DFT results

HfTi2O6 in C2/c was studied in r2SCAN meta-GGA, where its heat of formation equals -3.46 eV per atom.
Within r2SCAN meta-GGA, the (11-20) surface of Ta3B in R-3c is found to have a work function Φ of 4.39 eV.
orthorhombic FeAsTe in P2$_{1}$2$_{1}$2 was studied in the RPA on formation and cohesion (on r2SCAN's orbitals), where its RPA cohesive energy equals 3.32 eV per atom.
Within r2SCAN+rVV10, Cs2MgTe2 in Ibam is found to have a shear modulus μ of 5 GPa and a modulus of elasticity of 13 GPa.
tetragonal VCu$_{2}$Zn in I4/mmm was studied in r2SCAN meta-GGA, where its density ρ equals 8.03 g/cm3, its formation energy with respect to competing phases equals 11 meV atom⁻¹, its atomisation energy per atom equals 3.54 eV per atom and its DOS at the Fermi level equals 0.47 per eV per atom.
monoclinic BaSr$_{3}$Fe$_{6}$O$_{12}$Te$_{2}$ in C2/m was studied in r2SCAN meta-GGA, where its computed band gap equals 1.57 eV.
Within r2SCAN+rVV10, monoclinic CaCI in C2/m is found to have a total magnetic moment per atom of 0.00 Bohr magnetons per atom.
Eu2Si in Pnma was studied in r2SCAN meta-GGA, where its total magnetic moment per atom equals 4.67 Bohr magnetons per atom.
YAu3O3 in P63/mmc was studied in r2SCAN meta-GGA, where its cell volume per atom equals 16.3 Å3/atom.
Cu6B12O25 in C2 was studied in r2SCAN+U, where its shear modulus μ equals 115 GPa and its modulus of elasticity equals 287 GPa.
In the lab, Ga (Cmcm) shows a volume of 18.63 Å³/atom (220 K, diffraction). Within the learned potential PET-MAD, at its own relaxed structure and not DFT's, tetragonal gallium in P4$_{2}$/mmc is found to have a MLIP-relaxed volume of 22.67 Å3/atom, a MLFF-predicted E$_{form}$ after MLFF relaxation of 0.064 eV per atom and a ML-potential decomposition energy (negative if stable, all structures relaxed with the same potential) of 64 meV atom⁻¹.
orthorhombic Ba$_{2}$Cu$_{2}$Se$_{3}$ in Pbam was studied in HSE06 hybrid DFT, where its computed band gap equals 1.73 eV.
monoclinic Mg$_{2}$MnVO$_{4}$ in P2/m was studied in r2SCAN+U, where its density ρ equals 4.59 g/cm3 and its formation energy with respect to competing phases equals 40 meV atom⁻¹.
The (10$\bar{1}$3) surface plane of hexagonal Hf$_{2}$TeSe in P$\bar{6}$m2 was studied in r2SCAN meta-GGA, where its specific surface energy equals 1.23 J m⁻².
Within G0W0 with spin-orbit coupling, trigonal MgAl$_{2}$SbAsSe$_{4}$ in P3m1 is found to have a computed band gap of 2.09 eV.
triclinic SrZr$_{3}$CS$_{5}$ in P$\bar{1}$ was studied in r2SCAN meta-GGA, where its total magnetic moment per atom equals 0.00 Bohr magnetons per atom.